Calculated properties

We ran GGA-PBEsol on LiScS2 (space group R-3m) and found that its atomic volume is 17.3 Å³/atom.

We ran MACE-MPA-0 (machine-learned potential) on LaAl6 (space group Pm-3m) and found that its atomic volume is 31.4 Å³/atom.

When BPS4 (space group I-4) is calculated with BLYP, the atomic volume is 21.3 Å³/atom. Measurements on BPS4 (I222) find a volume of 22.15 Å³/atom (diffraction).

When hcp Mg (space group P63/mmc) is calculated with EAM (force field), the atomic volume is 22.9 Å³/atom. In experiments on it, the volume is 23.24 Å³/atom (diffraction).

We ran GGA-PBE on c-BP and found that its atomic volume is 11.8 Å³/atom. In the lab, it shows a volume of 11.77 Å³/atom (diffraction).

When GeSi3 (space group P3m1) is calculated with PET-OMat-S (machine-learned potential), the atomic volume is 21.1 Å³/atom.

We ran LDA on BAlN2 (space group R-3m) and found that its atomic volume is 6.6 Å³/atom.

When rock-salt CsH (space group Fm-3m) is calculated with r²SCAN, the atomic volume is 32.2 Å³/atom. Experiment gives CsH (Fm-3m) a volume of 32.40 Å³/atom (diffraction).

We ran PBE+D3(BJ) on RbO3F (space group R3m) and found that its atomic volume is 20.2 Å³/atom.

We ran GGA-PBE on Na3LiBr4 (space group Pm-3m) and found that its atomic volume is 26.0 Å³/atom.

When B20 PtAl (at 6 GPa) is calculated with PET-OMat-S (machine-learned potential), the atomic volume is 14.4 Å³/atom.

When NbTi2C3 (space group P-3m1) is calculated with WC, the atomic volume is 10.3 Å³/atom.

We ran GGA-PBEsol on cubic K3Bi and found that its atomic volume is 39.0 Å³/atom. In the lab, K3Bi (P63/mmc) shows a volume of 45.17 Å³/atom (diffraction).

We ran GGA-PBE on antiperovskite CdCNi3 and found that its atomic volume is 11.5 Å³/atom.

When AgI (space group F-43m) is calculated with r²SCAN, the atomic volume is 35.4 Å³/atom. Experiment gives it a volume of 34.31 Å³/atom (diffraction).

When TiZn3 (space group Fm-3m) is calculated with rev-vdW-DF2, the atomic volume is 14.6 Å³/atom. When TiZn3 (Pm-3m) is measured, the volume is 15.20 Å³/atom (diffraction).

We ran revTPSS on w-AlN (at 8 GPa) and found that its atomic volume is 10.1 Å³/atom. When AlN (P63mc) at ambient pressure is measured, the volume is 10.43 Å³/atom (diffraction).

We ran GGA-PBEsol on ε-TaN (space group P-62m) and found that its atomic volume is 11.2 Å³/atom. When it is measured, the volume is 11.34 Å³/atom (diffraction).

We ran GGA-PBE on OsO2 (space group P42/mnm) and found that its atomic volume is 10.8 Å³/atom. Experimentally, it has a volume of 10.75 Å³/atom (diffraction).

We ran GGA-PBEsol on Al2PSb (space group P-4m2) and found that its atomic volume is 24.4 Å³/atom.

We ran GGA-PBEsol on zinc-blende CdS (space group F-43m) (+4.5% biaxial strain in the (001) plane) and found that its atomic volume is 25.2 Å³/atom. In experiments on unstrained CdS (F-43m), the volume is 24.81 Å³/atom (diffraction).

We ran PET-OMAD-S (machine-learned potential) on CdHgS2 (space group P3m1) and found that its atomic volume is 25.0 Å³/atom.

When GaBAs2 (space group P-4m2) (-2% biaxial strain in the (001) plane) is calculated with GGA-PBEsol, the atomic volume is 17.5 Å³/atom.

We ran LDA on Be2ZnCu3 (space group P-3m1) and found that its atomic volume is 10.1 Å³/atom.